Calculated properties

Compound	Space group	System	experiment	Method	Result
3C-AlN	-	-	AlN (hexagonal, P63mc): formation enthalpy = -318.6 kJ/mol	BLYP	heat of formation -1.5 eV atom⁻¹
wurtz-stannite CdCu₂S₄Si	-	-	a = 7.609, b = 6.481, c = 6.249 Å (single crystal, 296 K, single-crystal XRD, on the paper's own axes)	HSEsol	cell parameter a 7.561 angstrom; unit-cell edge length b 6.418 angstrom; unit-cell edge length c 6.201 angstrom
rock-salt AgCl	Fm-3m	-	volume = 21.33 Å³/atom (diffraction)	r²SCAN, at 300 K with vibrations	V/N 22 Å³/atom
NbSe3	P21/m	-	-	vdW-DF3-opt2	second-order elastic constant C33 101 GPa; second-order elastic constant C44 32.6 GPa; second-order elastic constant C66 19.3 GPa
orthorhombic Al₂Fe₃Si₄	Cmcm, no. 63	-	-	B3LYP	net magnetization 0.0 μB/atom
hexagonal Pb₃Sc₅	P6₃/mcm, no. 193	-	a = 8.467, c = 6.158 Å (diffraction)	optB86b-vdW	cell parameter a 8.484 angstrom; unit-cell edge length c 6.128 angstrom
thenardite-type Cd₂O₄Si	-	-	-	r²SCAN+rVV10	computed smallest direct band-gap energy E_g,dir 2.28 eV
monoclinic BiO₁₂Pb₃V₃	Cc, no. 9	r2SCAN-optimized structure	-	HSE06 with spin-orbit coupling	computed smallest direct band-gap energy E_g,dir 3.54 eV
farringtonite Mg₃O₈P₂	P2₁/c, no. 14	-	a = 5.075, b = 8.236, c = 8.831 Å (powder XRD, on the paper's own axes)	r²SCAN+D4	cell parameter a 5.077 angstrom; unit-cell edge length b 8.169 angstrom; unit-cell edge length c 8.815 angstrom; angle β between lattice vectors a and c 121.15 degrees
monoclinic Eu₂O₆S	C2/c, no. 15	-	-	DFT (LDA)	net magnetization 1.3 μB/atom
211 MAX phase AlCTi₂	-	-	-	optB88-vdW	heat of formation -0.8 eV atom⁻¹
erlichmanite (OsS₂)	-	-	-	B3LYP	computed smallest direct band-gap energy E_g,dir 1.88 eV